Computed values

We ran isotropic Eliashberg theory in PBEsol on LaAcTe (space group I4/mmm) and found that its isotropic Eliashberg Tc is 3.6 K.

We ran r2SCAN on WO3 (space group Ima2) and found that its potential well depth ΔE of the polar state is 26.0 meV atom⁻¹ and its energy barrier for polarization reversal is 26.0 meV atom⁻¹.

When InSn2Br5 (space group I4/mcm) is calculated with r2SCAN+rVV10 with independent particles and HSE06's gap, at 589 nm, the Δn at 589 nm (for hν < direct Eg) is 0.137 and the index of refraction at λ = 589 nm (if hν is below the direct bandgap) is 2.65.

When PaIr2P2 (space group P-3m1) is calculated with PBEsol, the direction-averaged CLTE (PBEsol, full QHA, T = 300 K) is 6.6 ×10⁻⁶ K⁻¹, the PBEsol thermal expansion mode cancellation ratio −α_neg/α_pos at 300 K is 0.0 % and the magnitude of the average linear CTE at 300 K from PBEsol is 6.4 ×10⁻⁶ K⁻¹.

When Li2CoN (space group P6/mmm) is calculated with r2SCAN, the ρ_calc is 3.33 g/cc, the formation energy with respect to competing phases is 18 meV atom⁻¹, the cohesive energy (E_coh) is 3.51 eV atom⁻¹ and the density of states at the Fermi level is 0.09 per eV per atom.

When alpha-Cs2MoO4 (space group Pnma) is calculated with r2SCAN+rVV10, the mean atomic volume is 22 Å^3/atom. When it is measured, the volume is 23.15 Å³/atom (diffraction).

When Rb3GaO3 (space group C2/m) is calculated with HSE06, the calculated bandgap is 4.0 eV.

We ran r2SCAN on KNbS2 (space group P63/mmc) and found that its magnetic moment is 0.0 μB/atom.